Calculated properties

According to HSE06@PBE, LiAgF$_{2}$ in R$\bar{3}$m has a computed smallest direct gap of 5.037 eV.
According to GGA-PBEsol, zinc-blende SiGe (+3.6% biaxial strain in the (110) plane, other dimensions held) has a mean distance to the nearest neighbour of 2.439 Å, a shortest distance from Si to its first shell of neighbours of 2.439 Å and a longest distance from Si to its first shell of neighbours of 2.472 Å.
According to r2SCAN+rVV10, Ba2ZrTiO6 in Fm-3m (started as Fm-3m) (remark: doubtful: it includes the strain energy of another functional's geometry) has a formation energy of -3.59 eV per atom.
At the GGA-PBE level, KBiZr$_{2}$O$_{6}$ in Pmm2 (+3.6% uniaxial strain along [010], other dimensions held) (remark: doubtful) shows a hole mass (harmonic mean over directions) of 1.944 m_e and an energy relative to the unstrained cell of 10.70 meV/atom.
At the DFT-LDA level, CsSb in F$\bar{4}$3m shows a formation energy of 0.75 eV per atom.
According to SevenNet-l3i5 (machine-learned potential), MgZnO$_{2}$ in P3m1 (-2% uniaxial strain along [0001]) has a volume of 12.2 Å³ per atom.
At the PBEsol+D3 level, cubic Ag$_{2}$O shows an elastic constant C11 of 84.18 GPa, an elastic constant C12 of 92.14 GPa and an elastic constant C44 of -5.17 GPa.
At the MACE-MPA-0 (machine-learned potential) level, Ba2HfTe4 in I4/mmm shows a shear modulus (Hill average) of 17.57 GPa, a Young's modulus (Hill average) of 45.90 GPa, an elastic constant C11 of 75.79 GPa, an elastic constant C12 of 14.44 GPa, an elastic constant C13 of 24.89 GPa and an elastic constant C33 of 75.97 GPa.
According to MACE-MPA-0 (machine-learned potential), Pt$_{5}$InP in P4/mmm (+0.75% biaxial strain in the (001) plane) has a volume of 16.2 Å³ per atom.
According to DFT-LDA, SnSiO$_{4}$ in Cmmm (+3% biaxial strain in the (010) plane) has a computed band gap of 0.91 eV.
In the lab, unstrained CaF2 (Fm-3m) shows a volume of 13.58 Å³/atom (diffraction). At the PET-MAD-S 1.6+D3(BJ) (machine-learned potential) level, CaF$_{2}$ in Fm$\bar{3}$m (+1% biaxial strain in the (001) plane) shows a volume of 13.5 Å³ per atom.
At the MACE-MPA-0 (machine-learned potential) level, CsH$_{2}$AsO$_{4}$ in P2$_{1}$ shows a formation energy of -1.54 eV per atom.
According to r2SCAN meta-GGA, CuZnO2 in P3m1 has a density of states at the Fermi level of 0.617 states/eV per atom and a mean Fermi velocity of 2.332 10⁵ m/s.
At the GGA-PBE level, a two-dimensional crystal of Ca$_{2}$FeO$_{3}$Cl (-2% biaxial strain in its plane) shows a work function of 4.82 eV.
According to rev-vdW-DF2, SnPb$_{2}$Sb$_{2}$Te$_{6}$ in R3m has a density of states within about 0.4 eV of the Fermi level of 0.238 states/eV per atom.
At the GGA-PBEsol level, Ca$_{2}$ZrPbO$_{6}$ in Fm$\bar{3}$m shows a volume of 14.1 Å³ per atom.
At the GGA-PBE level, Ga$_{7}$AlAs$_{8}$ in P$\bar{4}$m2 shows a computed band gap of 0.65 eV.
At the GGA-PBEsol level, TaW2Mo2C5 in P-6m2 (P-6m2 order with 7% unlike pairs) shows a density of 12.72 g/cm³, a mean distance to the nearest neighbour of 2.186 Å, a lattice constant a of 2.919 Å and a lattice constant c of 28.32 Å.
According to PBE+D3(BJ), Sb2Te3 in R-3m has a lowest optical phonon at the zone centre (negative if imaginary) of 52.19 cm⁻¹.
According to HSE06 hybrid DFT, Ga$_{3}$Al$_{2}$As$_{4}$Sb in R3m has a computed band gap of 0.63 eV.
At the r2SCAN meta-GGA level, MgMn in Pm$\bar{3}$m shows a volume of 17.7 Å³ per atom.
At the PW91 level, Fe$_{2}$PtNi in R$\bar{3}$m shows a net magnetic moment of 1.59 μB per atom.
At the PBE+U level, K2Pd3CrO6 in R-3m shows a computed gap between filled and empty bands at the mesh's k-points, which can be wider than the band gap (0 if under 0.1 eV) of 0.00 eV.
According to PET-OMat-S (machine-learned potential), HfVN2 in P4/mmm has a formation energy of -1.38 eV per atom.